r²SCAN predicts that Ni7Al [I4/mmm] (+0.75% biaxial strain in the (100) plane) has a length of lattice vector c of 14.14 Å, a ρ_calc of 8.401 g/cm^3, a mean NN distance of 2.452 Å, a shortest Ni nearest-neighbour distance of 2.438 Å, a first-shell Ni bond distance (max.) of 2.521 Å and a strain perpendicular to the (100) plane of -0.887 %. r²SCAN predicts that tetragonal CuTiHf [I4mm] (-3% uniaxial strain along [100]) has a length of lattice vector c of 10.98 Å, a ρ_calc of 9.636 g/cm^3, a mean NN distance of 2.719 Å, a shortest Ti nearest-neighbour distance of 2.648 Å, a first-shell Ti bond distance (max.) of 3.472 Å and a mean ε_trans of 0.943 %. r²SCAN gives orthorhombic In₂Rb [Imma] (remark: doubtful: two programs disagree under PBEsol) a length of lattice vector c of 8.606 Å. r²SCAN gives tetragonal HgRb₂GeSe₄ [I4̄2m] (-1.5% biaxial strain in the (100) plane) a length of lattice vector c of 6.888 Å, a ρ_calc of 5.342 g/cm^3, a mean NN distance of 2.687 Å, a shortest Hg nearest-neighbour distance of 2.709 Å, a first-shell Hg bond distance (max.) of 2.709 Å and a strain perpendicular to the (100) plane of 0.909 %. HSE06 gives rhombohedral Al₂CO [R3̄m] (+3% biaxial strain in the (11-20) plane) a length of lattice vector c of 30.09 Å, a ρ_calc of 3.302 g/cm^3, a mean NN distance of 1.977 Å, a shortest C nearest-neighbour distance of 1.942 Å, a first-shell C bond distance (max.) of 2.309 Å and a strain perpendicular to the (112̄0) plane of -1.466 %. In experiments on unstrained Al2CO (wurtzite, P63mc), the density is 3.09 g/cm³ (X-ray density). r²SCAN predicts that TiAu4 [I4/m] (+1.5% uniaxial strain along [100]) has a length of lattice vector c of 3.931 Å, a ρ_calc of 16.32 g/cm^3, a mean NN distance of 2.803 Å, a shortest Au nearest-neighbour distance of 2.784 Å, a first-shell Au bond distance (max.) of 3.085 Å and a mean ε_trans of -0.607 %. Experiment gives unstrained TiAu4 (NiMo4 type, I4/m) c = 3.976 Å. r²SCAN predicts that tetragonal ScLiK₂I₂Br₄ [I4/m] (-1.5% biaxial strain in the (110) plane) has a length of lattice vector c of 11.72 Å, a ρ_calc of 3.692 g/cm^3, a mean NN distance of 2.866 Å, a shortest Li nearest-neighbour distance of 2.676 Å, a first-shell Li bond distance (max.) of 2.956 Å and a strain perpendicular to the (110) plane of 1.388 %. PBEsol gives rhombohedral LaRa₂SbO₆ [R3̄] (+1.5% uniaxial strain along [11-20]) a length of lattice vector c of 14.95 Å, a ρ_calc of 8.142 g/cm^3, a mean NN distance of 2.228 Å, a shortest Ra nearest-neighbour distance of 2.933 Å, a first-shell Ra bond distance (max.) of 3.279 Å and a mean ε_trans of -0.467 %. PBEsol predicts that tetragonal Mn₃Ge [I4/mmm] (-1% biaxial strain in the (100) plane) (remark: not the ground state) has a length of lattice vector c of 6.779 Å, a ρ_calc of 8.635 g/cm^3, a mean NN distance of 2.482 Å, a shortest Mn nearest-neighbour distance of 2.481 Å, a first-shell Mn bond distance (max.) of 2.596 Å and a strain perpendicular to the (100) plane of 1.183 %. When unstrained Mn3Ge (tetragonal D0_22 Heusler, I4/mmm) is measured, a = 3.816, c = 7.261 Å. r²SCAN predicts that tetragonal InCuGeS₄ [I4̄] (+2% biaxial strain in the (100) plane) has a length of lattice vector c of 10.29 Å, a ρ_calc of 3.943 g/cm^3, a mean NN distance of 2.286 Å, a shortest S nearest-neighbour distance of 2.240 Å, a first-shell S bond distance (max.) of 2.496 Å and a strain perpendicular to the (100) plane of -2.083 %. When unstrained InCuGeS4 (tetragonal) is measured, the density is 4.02 g/cm³ (directly measured density). r²SCAN predicts that tetragonal In₃CdBa [I4̄m2] (+1% uniaxial strain along [100]) has a length of lattice vector c of 12.32 Å, a ρ_calc of 6.670 g/cm^3, a mean NN distance of 3.071 Å, a shortest Ba nearest-neighbour distance of 3.747 Å, a first-shell Ba bond distance (max.) of 3.952 Å and a mean ε_trans of -0.245 %. r²SCAN predicts that trigonal SnPb₂Se₂Te [P3̄m1] (+3% biaxial strain in the (10-10) plane) has a length of lattice vector c of 11.14 Å, a ρ_calc of 7.205 g/cm^3, a mean NN distance of 3.099 Å, a shortest Te nearest-neighbour distance of 3.261 Å, a first-shell Te bond distance (max.) of 3.274 Å and a strain perpendicular to the (101̄0) plane of -2.571 %. r²SCAN predicts that tetragonal PdRb₂F₅ [P4/mmm] (+2.4% biaxial strain in the (100) plane) has a length of lattice vector c of 4.322 Å, a ρ_calc of 3.862 g/cm^3, a mean NN distance of 2.252 Å, a shortest Rb nearest-neighbour distance of 2.991 Å, a first-shell Rb bond distance (max.) of 3.096 Å and a strain perpendicular to the (100) plane of -1.068 %. r²SCAN gives FrLi3S2 [P-3m1] (-1% biaxial strain in the (10-10) plane) a length of lattice vector c of 6.508 Å, a ρ_calc of 2.556 g/cm^3, a mean NN distance of 2.503 Å, a shortest S nearest-neighbour distance of 2.227 Å and a first-shell S bond distance (max.) of 2.227 Å. r²SCAN predicts that tetragonal BiIn₂Pt₄Ti₄Sb [I4̄] (+4.5% uniaxial strain along [110]) has a length of lattice vector c of 12.27 Å, a ρ_calc of 10.35 g/cm^3, a mean NN distance of 2.662 Å, a shortest Sb nearest-neighbour distance of 2.663 Å, a first-shell Sb bond distance (max.) of 2.695 Å and a mean ε_trans of -1.317 %. r²SCAN predicts that rhombohedral CdB₂PbO₆ [R3̄] (+1.2% biaxial strain in the (10-10) plane) has a length of lattice vector c of 16.28 Å, a ρ_calc of 6.335 g/cm^3, a mean NN distance of 1.550 Å, a shortest B nearest-neighbour distance of 1.377 Å, a first-shell B bond distance (max.) of 1.379 Å and a strain perpendicular to the (101̄0) plane of -1.007 %. HSE06 predicts that CdO [I4/m] (+1.2% uniaxial strain along [100]) has a length of lattice vector c of 3.739 Å, a ρ_calc of 5.505 g/cm^3, a mean NN distance of 2.124 Å, a shortest Cd nearest-neighbour distance of 2.122 Å, a first-shell Cd bond distance (max.) of 2.234 Å and a mean ε_trans of -0.528 %. In the lab, unstrained CdO (rock-salt, Fm-3m) shows a density of 8.15 g/cm³. r²SCAN gives trigonal CuAsS [P3̄m1] (-0.8% biaxial strain in the (10-10) plane) a length of lattice vector c of 9.351 Å, a ρ_calc of 4.946 g/cm^3, a mean NN distance of 2.255 Å, a shortest S nearest-neighbour distance of 2.159 Å, a first-shell S bond distance (max.) of 2.258 Å and a strain perpendicular to the (101̄0) plane of 0.924 %. In the lab, unstrained CuAsS (lautite, Pna21) shows a density of 4.818 g/cm³ (calculated from X-ray cell). r²SCAN gives chalcopyrite BeGeN₂ (+0.8% biaxial strain in the (100) plane) a length of lattice vector c of 8.507 Å, a ρ_calc of 4.889 g/cm^3, a mean NN distance of 1.802 Å, a shortest Be nearest-neighbour distance of 1.780 Å, a first-shell Be bond distance (max.) of 1.782 Å and a strain perpendicular to the (100) plane of -0.681 %. HSE06+D3 gives solid hydrogen peroxide (HO) a length of lattice vector c of 7.617 Å, a ρ_calc of 1.823 g/cm^3, a mean NN distance of 0.992 Å, a shortest H nearest-neighbour distance of 0.992 Å and a first-shell H bond distance (max.) of 0.992 Å. In the lab, HO (P41212) shows a = 4.03, c = 8.04 Å (tetragonal) and a density of 1.6436 g/cm³ (solid, 267 K). r²SCAN predicts that tetragonal Mg₄Rb₂KCsP₄ [I4mm] (+2% biaxial strain in the (100) plane) has a length of lattice vector c of 16.42 Å, a ρ_calc of 2.788 g/cm^3, a mean NN distance of 2.927 Å, a shortest Rb nearest-neighbour distance of 3.485 Å, a first-shell Rb bond distance (max.) of 4.524 Å and a strain perpendicular to the (100) plane of -0.584 %. HSE06 predicts that La2Mn2O3Te2 [I4/mmm] (-0.8% biaxial strain in the (100) plane) has a length of lattice vector c of 20.61 Å, a ρ_calc of 6.396 g/cm^3, a mean NN distance of 2.410 Å, a shortest La nearest-neighbour distance of 2.380 Å, a first-shell La bond distance (max.) of 2.401 Å and a strain perpendicular to the (100) plane of 0.588 %. PBEsol gives rhombohedral NaNS₃ [R3̄c] (remark: doubtful) a length of lattice vector c of 13.86 Å. r²SCAN predicts that tetragonal PdBaSiGe₂ [I4mm] (+1% biaxial strain in the (100) plane) has a length of lattice vector c of 10.30 Å, a ρ_calc of 6.502 g/cm^3, a mean NN distance of 2.720 Å, a shortest Ge nearest-neighbour distance of 2.550 Å, a first-shell Ge bond distance (max.) of 2.696 Å and a strain perpendicular to the (100) plane of -0.933 %. r²SCAN predicts that CuInTe2 [I-42d] (-2% uniaxial strain along [100]) has a length of lattice vector c of 12.58 Å, a ρ_calc of 5.966 g/cm^3, a mean NN distance of 2.642 Å, a shortest Cu nearest-neighbour distance of 2.581 Å, a first-shell Cu bond distance (max.) of 2.581 Å and a mean ε_trans of 0.764 %. Experiment gives unstrained CuInTe2 (chalcopyrite, I-42d) a = 6.179, c = 12.365 Å (298 K) and a density of 6.1 g/cm³. HSE06 gives MgBeGe2P4 [I-4] (+1% biaxial strain in the (110) plane) a length of lattice vector c of 10.81 Å, a ρ_calc of 3.150 g/cm^3, a mean NN distance of 2.286 Å, a shortest P nearest-neighbour distance of 2.216 Å, a first-shell P bond distance (max.) of 2.488 Å and a strain perpendicular to the (110) plane of -0.579 %. HSE06+D3 gives 2H-SnS₂ [P3̄m1] (-0.8% biaxial strain in the (10-10) plane) a length of lattice vector c of 6.028 Å, a ρ_calc of 4.394 g/cm^3, a mean NN distance of 2.550 Å, a shortest Sn nearest-neighbour distance of 2.550 Å, a first-shell Sn bond distance (max.) of 2.562 Å and a strain perpendicular to the (101̄0) plane of 0.247 %. As measured, unstrained SnS2 (1T layered, P-3m1) has a = 3.65, c = 5.9 Å. As measured, unstrained SnS2 (berndtite, P-3m1) has a density of 4.5 g/cm³ (synthetic). HSE06 gives tetragonal BSi₂As [I4̄2d] (-0.5% biaxial strain in the (100) plane) a length of lattice vector c of 9.979 Å, a ρ_calc of 3.673 g/cm^3, a mean NN distance of 2.108 Å, a shortest Si nearest-neighbour distance of 2.017 Å, a first-shell Si bond distance (max.) of 2.017 Å and a strain perpendicular to the (100) plane of 0.308 %. r2SCAN+D3(BJ) gives rhombohedral GeP [R3m] (remark: doubtful) a length of lattice vector c of 23.01 Å. r²SCAN gives SnB2TiO6 [R-3] (+0.8% biaxial strain in the (11-20) plane) a length of lattice vector c of 16.20 Å, a ρ_calc of 4.194 g/cm^3, a mean NN distance of 1.550 Å, a shortest B nearest-neighbour distance of 1.375 Å, a first-shell B bond distance (max.) of 1.376 Å and a strain perpendicular to the (112̄0) plane of -0.489 %. HSE06 predicts that LaZnPO [R-3m] (-3% uniaxial strain along [11-20]) has a length of lattice vector c of 31.73 Å, a ρ_calc of 5.716 g/cm^3, a mean NN distance of 2.396 Å, a shortest Zn nearest-neighbour distance of 2.404 Å, a first-shell Zn bond distance (max.) of 2.547 Å and a mean ε_trans of 0.807 %. r²SCAN predicts that trigonal HfInNaF₆ [P312] (remark: doubtful: two programs disagree under PBEsol) has a length of lattice vector c of 5.578 Å.